Calculated properties

orthorhombic La5As4Se (space group Immm, No. 71) by r2SCAN+rVV10 -> bulk modulus K 73 GPa
monoclinic Ca3(PO4)2 (space group P2_1/c, No. 14) by r²SCAN -> bulk modulus K 70 GPa; vs measured: Ca3(PO4)2 (R-3m): bulk modulus 100.2 GPa (powder, 300 K, synchrotron XRD in diamond-anvil cell to 40 GPa)
LiTaIrGa (space group F-43m) by r2SCAN+rVV10 -> bulk modulus K 198 GPa
trigonal Co5(TeO6)(TeO3)2 (space group P3, No. 143) by r2SCAN+U+rVV10 -> bulk modulus K 59 GPa
cubic Zr6In2C (space group Fm-3m, No. 225) by r²SCAN -> bulk modulus K 112 GPa
triclinic GaV5F24 (space group P-1, No. 2) by r2SCAN+rVV10 -> bulk modulus K 26 GPa
tetragonal AgCuMgSiTe4 (space group I-4, No. 82) by r2SCAN+rVV10 -> bulk modulus K 50 GPa
triclinic MgV2Si4O10(OH)F (space group P1, No. 1) by r2SCAN+U -> bulk modulus K 60 GPa